DFT results

DFT (PBE) run on (110)-oriented CsCl-type SiRu surface, 4.1 Å thick finished: calculated band gap = 0.00 eV [measured: bulk SiRu (P213): band gap 0.31 eV (activated resistivity)]
HSE06@PBE run on CuPt-ordered Ga2PAs [R3m], (11-20) surface, 6.0 Å film finished: calculated band gap = 1.00 eV [measured: bulk Ga2PAs (alloy, F-43m): band gap 2.0 eV (300 K)]
GW (G0W0@PBE) run on Sn2TiSiO8 [No. 6] finished: calculated band gap = 3.12 eV
HSE06@PBE run on SnGeSb4Te8 [No. 12], free-standing 2D crystal, 1L finished: calculated band gap = 0.87 eV
DFT (PBEsol) run on (001)-oriented TiGeSi surface [No. 13], 8.6 Å thick finished: calculated band gap = 0.00 eV
HSE06 hybrid DFT run on (11-20)-oriented NaAgClBr surface [No. 160], 4.1 Å thick finished: calculated band gap = 4.38 eV
HSE06 hybrid DFT run on Mg2Zn4SSe5 [No. 156] finished: calculated band gap = 2.56 eV
HSE06@PBE run on lithium carbonate (Li2CO3) [No. 12] finished: calculated band gap = 6.58 eV [measured: Li2CO3 (C2/c): optical gap 7.5 eV (roughly, between 7.1 and 7.6 eV by the onset's assumed shape, at 295 K, by reflection electron energy loss spectroscopy)]